Calculated properties

KNaB2O4 (P1, triclinic) by DFT (r2SCAN) -> V/N 12.7 Å³ per atom
Ti-W compound TiW2 (I4/mmm, tetragonal) by DFT (r2SCAN) -> V/N 15.9 Å³ per atom
Li3(N3)Cl2 (C2/m, monoclinic) by DFT (r2SCAN) -> V/N 14.5 Å³ per atom
KNaLi2(SO4)2 (P-3m1, trigonal) by r2SCAN, of the electrons alone, at long wavelengths -> birefringence magnitude 0.027, real part of the refractive index 1.476
rock-salt CdS (Fm-3m) by hybrid DFT (HSE06) -> calculated direct gap Eg^dir 2.77 eV, density ρ 5.92 g cm⁻³, energy above the convex hull of competing phases 136 meV/atom; vs observed: CdS (P63mc): band gap 2.42 eV; CdS (wurtzite, zincblende): density 4.82 g/cm³ (300 K)
scandium gallium hafnium sulfide ScGaHfS5 (P-3m1, trigonal) by r2SCAN+rVV10 -> net magnetization 0.00 μB/atom
HfSeS (P3m1, trigonal) by DFT (r2SCAN) -> Fröhlich polaron coupling constant αe of conduction-band electrons 1.70, binding energy of the large electron polaron 48.0 meV, dimensionless Fröhlich parameter α (holes) 1.31, large hole polaron binding energy 36.3 meV, mean longitudinal optical phonon energy ħω_LO 28 meV, electronic dielectric constant used for the polaron calculation 7.99
Yb-Ir-In compound YbIrIn5 (P4/mmm, tetragonal) by PBEsol with the coupling to phonons -> γ 8.25 mJ/(mol K²)
LiGdCl4 (I41/a) by time-dependent LDA -> energy of the dominant peak in the electron energy-loss spectrum from time-dependent DFT 21.0 eV
NaZrS2 (R-3m) by r2SCAN+rVV10, for the best-conducting or the mean polarisation -> interband onset energy (interband ε₂ = 1, best-conducting or average polarisation) 2.57 eV, lowest plasmon energy for the electric field along the most conductive direction or averaged over directions 1.82 eV
HfSiTe (P4/nmm) by DFT (r2SCAN) -> net magnetization 0.00 μB/atom
gold oxide AuO (P42/mmc, tetragonal) by DFT (r2SCAN) -> net magnetization 0.00 μB/atom
WSi2As2P2 (R3m, rhombohedral) by r2SCAN+rVV10 -> heat of formation -0.21 eV per atom
Y4B5C4 (Immm) by DFT (r2SCAN) -> ω_log (r2SCAN) 34.8 meV, λL (clean limit, r2SCAN) 72 nm, coherence length ξ of the defect-free superconductor calculated with the r2SCAN functional 54 nm, Fermi-surface variation of the superconducting energy gap Δ calculated with r2SCAN 55 %, λep⟨(ħω)²⟩ with the r²SCAN functional 1651 meV²
rubidium cadmium titanium selenide Rb2CdTiSe4 (Fddd, orthorhombic) by an independent-particle absorption spectrum (r2SCAN, shifted to HSE06's gap) -> optical anisotropy Δn (589 nm) 0.138, RI at 589 nm 2.26, calculated blueshift of the optical absorption onset from the electronic band gap 0.19 eV
mercury indium niobium fluoride HgIn2NbF6 (P-3, trigonal) by the learned potential PET-MAD, at its own relaxed structure and not DFT's -> equilibrium volume predicted by a machine-learned interatomic potential 18.39 Å³ per atom, MLIP formation energy (MLIP-relaxed structures) -2.351 eV per atom, ML-potential decomposition energy (negative if stable, all structures relaxed with the same potential) 70 meV/atom
copper telluride Cu3Te2 (P4mm, tetragonal) by r2SCAN+rVV10 -> density ρ 7.70 g cm⁻³, energy above the convex hull of competing phases 26 meV/atom, cohesive energy (E_coh) 3.52 eV per atom, total density of states (TDOS) at EF 0.34 per eV per atom
CdGeP2 (Pna21, orthorhombic) by DFT (r2SCAN) -> average effective mass of the heavier carrier 0.41 m0
lithium zinc nitride Li4ZnN2 (R-3m, rhombohedral) by perturbation theory (r2SCAN) -> electronic contribution to the dielectric constant as entered in AMSET 5.1
Zr6PdAl (Pm-3) by DFT-PBEsol -> logarithmically averaged phonon energy ħω_log 13.5 meV, London magnetic penetration depth of the defect-free crystal 74 nm, clean-limit coherence length 48 nm, superconducting gap anisotropy on the Fermi surface 30 %, product λ⟨ω²⟩ of EPC constant and mean square phonon frequency 179 meV²
MgGe2As2Se2 (P-3m1, trigonal) by r2SCAN+rVV10 -> V/N 23.9 Å³ per atom
CsAsO2 (Cc, monoclinic) by a fit to the RPA's screening (on r2SCAN's bands) -> range-separation parameter μ 1.26 Å⁻¹
Ni-Pt-Al compound NiPtAl2 (Fm-3m, cubic) by phonons alone in PBEsol, at 300 K -> electron mean free path at 300 K 12.8 nm
sodium uranium oxide Na2UO4 (Cmmm, orthorhombic) by r2SCAN+rVV10 -> heat of formation -2.76 eV per atom; vs observed: Na2UO4 (β): formation enthalpy -1884.6 kJ/mol (298.15 K, solution calorimetry)
BaHgSiTe4 (I-4, tetragonal) by r2SCAN+rVV10 -> heat of formation -0.71 eV per atom
manganese bromide Mn3Br8 (C2/m, monoclinic) by r2SCAN+rVV10 (remark: the magnetic order is undecided) -> net magnetization 0.30 μB/atom
BiBrF2 (P21/m, monoclinic) by r2SCAN+rVV10 -> net magnetization 0.00 μB/atom
LiLa2SbO6 (R-3, rhombohedral) by DD-r2SCANH with spin-orbit coupling -> minimum direct energy gap less the fundamental gap with the dielectric-dependent hybrid DD-r²SCANH 0.25 eV
Zr2N2Se (P63/mmc, hexagonal) by DFT (r2SCAN) -> heat of formation -1.89 eV per atom
strontium thorium sulfide Sr2ThS3 (C2/m, monoclinic) by DFT (r2SCAN) -> V/N 25.6 Å³ per atom
Zr-Mo-Tc compound ZrMo5Tc6 (P4/mmm, tetragonal) by DFT (r2SCAN) -> net magnetization 0.00 μB/atom
TlZrTe3 (Pmmn) by r2SCAN+rVV10, from the optical spectrum -> Drude plasma energy ħω_p 4.01 eV